Ti2Ir (Fd-3m), -1.2% biaxial strain in the (111) plane by PET-OMAD-S (machine-learned potential) → volume 15.8 Å³ per atom
Al2S5SeZn3 (R3, #146), +1% biaxial strain in the (0001) plane by PET-OMat-S (machine-learned potential) → volume 22.2 Å³ per atom
AgIn2F7 (R-3m), -1.5% uniaxial strain along [0001] by DFT (PBEsol) → volume 13.1 Å³ per atom
IO6SrTl (P312, #149), -1% uniaxial strain along [1-100] by SOGGA11 → volume 16.7 Å³ per atom
GeO2 (C2/m, #12), +0.5% uniaxial strain along [001] by r2SCAN meta-GGA → volume 21.5 Å³ per atom [measured: unstrained GeO2 (P42/mnm): volume 9.23 Å³/atom (diffraction)]
CuScTi (Cmmm, #65) by DFT (PBEsol) → volume 16.7 Å³ per atom
NiO6Ta2 (Cmmm, #65) by r2SCAN meta-GGA (remark: not the ground state) → volume 11.4 Å³ per atom [measured: NiO6Ta2 (P42/mnm): volume 11.33 Å³/atom (diffraction)]
Ba2Cd2Cu2Te5 (C2/m, #12) by SevenNet-0 (machine-learned potential) → volume 32.7 Å³ per atom
Ca2CrN3 (P-1, #2) by DFT (PBEsol) → volume 13.3 Å³ per atom [measured: volume 13.78 Å³/atom (173 K, diffraction)]
As2CoRe (P6_3/mmc, #194) by r²SCAN-L → volume 15.0 Å³ per atom
C7Si5Ti2 (R3m, #160), -1.5% biaxial strain in the (0001) plane by MACE-MPA-0 (machine-learned potential) → volume 11.1 Å³ per atom
orthorhombic tridymite (O2Si) (C222_1, #20) by non-SCC DFTB (tight binding) → volume 13.9 Å³ per atom [measured: volume 15.08 Å³/atom (diffraction)]
CoCr3 (Pm-3n, #223), +1.6% uniaxial strain along [001] by r2SCAN meta-GGA (remark: doubtful) → volume 11.3 Å³ per atom
body-centered cubic Rb by PBEsol+D3 → volume 83.1 Å³ per atom [measured: volume 88.37 Å³/atom (77 K, diffraction)]
TaMoCr2C2 (Pm) by r2SCAN meta-GGA → volume 11.4 Å³ per atom
C3Nb4Ti (P6_3/mmc, #194), at 16 GPa by DFT (PBEsol) → volume 12.2 Å³ per atom